Calculated properties

## TaW2Mo3Co7 (R3m, No. 160)
GGA-PBEsol results
volume per atom: 12 A^3/atom

## TiSSe, isolated sheet
GGA-PBEsol results
a-axis lattice constant: 3.414 Å
mean nearest-neighbour distance: 2.443 Å
thickness between the outermost atoms: 2.969 Å
shortest center-to-vertex distance in the S coordination polyhedron: 2.387 Å
longest S–neighbour distance in the first coordination sphere: 2.387 Å

## LiAgAlInS4 (I-4), +2.25% shear strain between [001] and [100]
GGA-PBEsol results
remark: doubtful
harmonic mean of the directional hole effective masses: 0.788 mₑ

## alpha-alane (AlH3), at 20 GPa
GGA-PBEsol results
static dielectric constant: 15

## KNaZnCdSbP (P3m1, No. 156)
mTASK results
harmonic mean of the directional hole effective masses: 0.167 mₑ

## Rh7Ag (Fm-3m, No. 225)
HSE12s results
volume per atom: 14 A^3/atom

## Co2AgCu2In (P3m1)
GGA-PBEsol results
net magnetic moment μ: 0.4 μB/atom

## LiSr2AuO4 (P4/mmm, No. 123)
GGA-PBEsol results
remark: without LO-TO splitting
highest optical phonon frequency at Γ: 629 cm-1

## β-As2Te3, under uniaxial strain of +2.4% in the [0001] direction
MACE-MPA-0+D3(BJ) (machine-learned potential) results
volume per atom: 27 A^3/atom
experimental value: unstrained As2Te3 (C2/m): volume 28.25 Å³/atom (diffraction)

## PbGeAs2 (P-4m2)
vdW-DF results
remark: doubtful: it relaxed to a cell whose proportions differ from the given one's by over 8%
volume per atom: 34 A^3/atom

## Na2ScSbSe2S2 (P2/m, No. 10)
CAM-B3LYP results
calculated Eg: 4.3 eV

## Y2In4O9 (Cm, No. 8), (001) in-plane biaxial strain of +2%
PET-MAD-S 1.6 (machine-learned potential) results
volume per atom: 13 A^3/atom

## La4Al2O (I4/mmm, No. 139), +2.4% [110]/[001] shear strain
SG4 results
N(E) within ~0.2 eV of EF: 0.906 states/eV per atom

## wurtzite InAs, under uniaxial strain of +1% in the [0001] direction
LDA results
strain energy Es: 0.871 meV/atom
uniaxial stress (+ tensile, − compressive): 0.998 GPa

## RuAl2 (Fm-3m, No. 225)
SCAN+rVV10 results
E_f: -0.4 eV/atom

## HfSnPtSe6 (R3), at 3 GPa
HSE12 results
calculated Eg: 1.2 eV